First-principles data

Calculations on ZrLiNO (space group P-6m2) with hybrid DFT (HSE06) yield a calculated band gap of 2.69 eV.

With rVV10, we obtain for Zn2SnMgO4 (space group Pmm2) (remark: without LO-TO splitting) a top optical phonon of 556 cm⁻¹.

With DFT (r2SCAN), we obtain for half-Heusler PtTiGe a volume of 17.6 Å³ per atom.

Calculations on CoLuPO (space group P4/nmm) (+1.5% biaxial strain parallel to (001), zero out-of-plane strain) with DFT-PBEsol yield a net moment of 0.12 μB per atom.

Calculations on Al7Pt (space group C2/m) with TM yield a density of states within about 0.2 eV of the Fermi level of 0.334 states/eV per atom.

Calculations on TaCs2OBr5 (space group I4mm) with MACE-MPA-0 (machine-learned potential) yield an energy of formation of -1.77 eV per atom.

Calculations on TaPt (space group P4/nmm) with EAM (force field) (remark: doubtful: it relaxed to a cell whose proportions differ from the given one's by over 8%; without LO-TO splitting) yield a top optical phonon of 144 cm⁻¹.

Calculations on Ga5AlP2As4 (space group R3) (+3.6% uniaxial strain along [1-100]) with SevenNet-0 (machine-learned potential) yield a lowest optical phonon at the zone centre (negative if imaginary) of 74.20 cm⁻¹.

Calculations on ordered In0.25Al0.75As0.5Sb0.25P0.25 (space group Pm) with PET-MAD-S 1.6 (machine-learned potential) yield a shear modulus (Hill average) of 32.55 GPa, a Young's modulus (Hill average) of 83.08 GPa, a Poisson's ratio (Hill average) of 0.276, a Vickers hardness (empirical estimate) of 4.916 GPa, a longitudinal speed of sound in a polycrystal of 5.060 km/s and a transverse speed of sound in a polycrystal of 2.814 km/s.

With DFT (r2SCAN), we obtain for tetragonal strontium carbide (space group I4/mmm) (-1.5% (001) biaxial strain) a volume of 18.6 Å³ per atom. Experimentally, unstrained SrC2 (I4/mmm) has a volume of 19.09 Å³/atom (diffraction).

Calculations on ordered Hf0.5Zr0.5Se1.5Te0.5 (space group P3m1) (-2.25% [1-100] uniaxial strain) with HSE06+D3(BJ) (remark: without LO-TO splitting) yield a top optical phonon of 272 cm⁻¹.

With hybrid DFT (HSE06), we obtain for Zn6AuPd2 (space group P-62m) (remark: doubtful: it includes the strain energy of another functional's geometry) an energy of formation of -0.37 eV per atom.

Calculations on LiCd2GaO4 (space group I-42m) (on the lattice of LiZn2GaO4) with MACE-MPA-0 (machine-learned potential) (remark: without LO-TO splitting) yield a top optical phonon of 673 cm⁻¹.

With MACE-MPA-0 (machine-learned potential), we obtain for ZrBi2CaO6 (space group R3) (under 6 GPa pressure) a volume of 14.8 Å³ per atom.

With DFT-PBEsol, we obtain for GaV6Ti (space group Amm2) (remark: without LO-TO splitting) a top optical phonon of 314 cm⁻¹.

Calculations on cesium chloride (CsCl) (space group P6_3/mmc) with DFT-PBEsol yield a volume of 40.9 Å³ per atom. Experiment gives CsCl (Pm-3m) a volume of 35.04 Å³/atom (diffraction).

Calculations on rhombohedral aluminum carbide (-1% (10-10) biaxial strain) with DFT-PBEsol yield a lowest optical phonon at the zone centre (negative if imaginary) of 166.6 cm⁻¹, a mean lattice thermal conductivity at 300 K of 27.54 W/(m K), a lattice thermal conductivity across the c axis at 300 K of 28.47 W/(m K), a lattice thermal conductivity along the c axis at 300 K of 25.68 W/(m K) and a mean lattice thermal conductivity at 300 K with a single isotope of each element of 27.59 W/(m K).

With DFT-PBEsol, we obtain for Al2ScN3 (space group Imm2) an energy of formation of -1.47 eV per atom.

Calculations on tantalum arsenide (TaAs) (space group I4_1md) with PET-OMAD-S (machine-learned potential) yield an elastic constant C44 of 89.49 GPa, a Poisson's ratio (Hill average) of 0.283, a longitudinal speed of sound in a polycrystal of 4.912 km/s, a transverse speed of sound in a polycrystal of 2.704 km/s and an elastic Debye temperature of 348.4 K.

Calculations on Au2AgTeSe3I (space group Cm) with vdW-DF3-opt2 (remark: doubtful: it relaxed to a cell whose proportions differ from the given one's by over 8%) yield a volume of 27.4 Å³ per atom.

With rVV10, we obtain for PtZrSe3Te (space group P3m1) a volume of 25.5 Å³ per atom.

With hybrid DFT (HSE06), we obtain for Sn3TiC4 (space group P3m1) a calculated band gap of 1.50 eV.

Calculations on HfRb2F4Cl2 (space group C2/m) with DFT (LDA) yield a volume of 20.0 Å³ per atom.

With r²SCAN+D4, we obtain for AuLuSSe (space group R-3m) a mean electron mass of 0.26 electron masses.

Calculations on GaHg2AgS4 (space group I-42m) with DFT-PBEsol yield an elastic constant C44 of 25.16 GPa, a Poisson's ratio (Hill average) of 0.372, a longitudinal speed of sound in a polycrystal of 3.764 km/s, a transverse speed of sound in a polycrystal of 1.697 km/s and an elastic Debye temperature of 200.1 K.

With hybrid DFT (HSE06), we obtain for ZnIr2V (space group P4/mmm) (+1% (001) biaxial strain) a calculated band gap of 0.00 eV.

Calculations on 1T-platinum diselenide (+1% [11-20] uniaxial strain) with r²SCAN+D3(BJ) yield a lowest optical phonon at the zone centre (negative if imaginary) of 174.0 cm⁻¹.

With DFT-PBEsol, we obtain for Au5Ag3 (space group Amm2) a density of states within about 0.2 eV of the Fermi level of 0.305 states/eV per atom.

Calculations on Ba2SrCu3O6 (space group C2/m) with MACE-MPA-0 (machine-learned potential) yield a transverse speed of sound in a polycrystal of 3.068 km/s and an elastic Debye temperature of 412.1 K.

Calculations on hexagonal diamond Si (space group P63/mmc) with modified Tersoff (force field) (remark: without LO-TO splitting) yield a top optical phonon of 614 cm⁻¹. In the lab, it shows a highest zone-centre phonon of 516 cm⁻¹ (4-layer polytype, powder, Raman at room temperature).

Calculations on boron nitride (BN) (space group P-6m2) (-3% [1-100] uniaxial strain) with HSE06+BSE yield a binding energy of the lowest direct exciton of 0.672 eV, an energy of the lowest bright exciton of 5.166 eV and a refractive index at 589 nm with excitons of 2.172. Experimentally, unstrained BN (hexagonal, P63/mmc) has an exciton binding energy of 130 meV. Experimentally, unstrained BN (phase not stated) has a refractive index of 2.117 (at 589 nm, cation coordination 4, mean if anisotropic).

With hybrid DFT (HSE06), we obtain for calcium stannate (CaSnO3) (space group Cmcm) a calculated band gap of 4.27 eV. As measured, CaSnO3 (orthorhombic perovskite, Pnma) has a band gap of 4.4 eV.